orthorhombic BaO<sub>3</sub> [Aea2] by r²SCAN (remark: doubtful: two programs disagree under PBEsol) -> mean electron mass 1.31 m_e
monoclinic ordered Al<sub>0.5</sub>In<sub>0.5</sub>P [Cm] by r²SCAN-L -> computed band gap 1.86 eV; vs measured: Al0.5In0.5P (alloy, F-43m): smallest direct gap 2.69 eV (film, 5 K)
BaHOCl [P63mc] by r²SCAN+D3(BJ) -> computed band gap 5.27 eV
tetragonal SrTiPt<sub>2</sub>Ga [I-4m2] by LAK -> volume 20.8 Å³/atom
MgGa2Si2 [I4/mmm] by HSE06 -> volume 18.8 Å³/atom
tetragonal MoSbBi [I4/mmm], biaxial ε<sub>∥</sub> = +0.5%, (001) plane by rVV10 (remark: without LO-TO splitting) -> top optical phonon 228 cm-1
rhombohedral CuInAl<sub>3</sub>GaO<sub>8</sub> [R3m], -1.5% biaxial (0001) strain at constant perpendicular cell length by r²SCAN (remark: without LO-TO splitting) -> top optical phonon 813 cm-1
tetragonal SrCo<sub>2</sub>Si<sub>2</sub> [I4/mmm], lattice parameters set to SrCo<sub>2</sub>Ge<sub>2</sub> values by LDA -> density of states within about 0.2 eV of the Fermi level 0.709 states/eV per atom